Computed values

* trigonal CoRuMo₂ (P3m1, #156): MACE-MPA-0 (machine-learned potential) volume 14.1 Å³/atom
* cubic ZnCd₃ (Pm3̄m, #221): DFT-PBE lowest zone-center optical phonon frequency (negative if imaginary) 53.48 cm⁻¹
* hexagonal Nb₃Mn₃YGe₆ (P6mm, #183), (0001) in-plane biaxial strain of +1.6%, no out-of-plane cell relaxation: MACE-MPA-0 (machine-learned potential) total energy per atom referenced to zero strain 7.820 meV/atom, average in-plane normal stress (+ tensile, − compressive) 4.393 GPa
* tetragonal ScLi₅N₂Te (P4/mmm, #123): PET-OMat-S (machine-learned potential) lowest zone-center optical phonon frequency (negative if imaginary) 107.5 cm⁻¹
* alpha-SnSe (Pnma), +1.5% uniaxial strain along [010]: rev-vdW-DF2 volume 27.5 Å³/atom; vs lab value: unstrained SnSe (Fm-3m): volume 27.27 Å³/atom (diffraction)
* cubic CuNb (Pm3̄m, #221): PET-OMAD-S (machine-learned potential) elastic constant C11 120.3 GPa, elastic constant C12 194.0 GPa, elastic constant C44 53.56 GPa
* In6WO12 (R-3), +1% uniaxial strain along [1-100], other dimensions held: DFT-r2SCAN total energy per atom referenced to zero strain 0.758 meV/atom, applied uniaxial stress (σ > 0 for tension) 2.465 GPa
* trigonal MoV₄CAs₄ (P3m1, #156): DFT-PBE ΔH_f -0.30 eV per atom
* antiperovskite PtCr₃N, (111) in-plane biaxial strain of +3.6%: DFT-PBE net spin moment 0.45 μB per atom
* trigonal Al₅InP₆ (P3m1, #156): MACE-MPA-0+D3(BJ) (machine-learned potential) G_H 39.16 GPa, VRH Young's modulus 102.7 GPa, elastic constant C11 148.4 GPa, elastic constant C12 72.35 GPa, elastic constant C13 50.51 GPa, elastic constant C33 170.9 GPa
* monoclinic Ta₂ZrC₃ (C2/c, #15): PET-MAD-S 1.6 (machine-learned potential) ΔE vs. Immm order 1.124 meV/atom
* tetragonal WO₃ (P4/nmm, #129), (110) in-plane biaxial strain of -3%: SevenNet-l3i5 (machine-learned potential) total energy per atom referenced to zero strain 47.44 meV/atom, average in-plane normal stress (+ tensile, − compressive) -19.48 GPa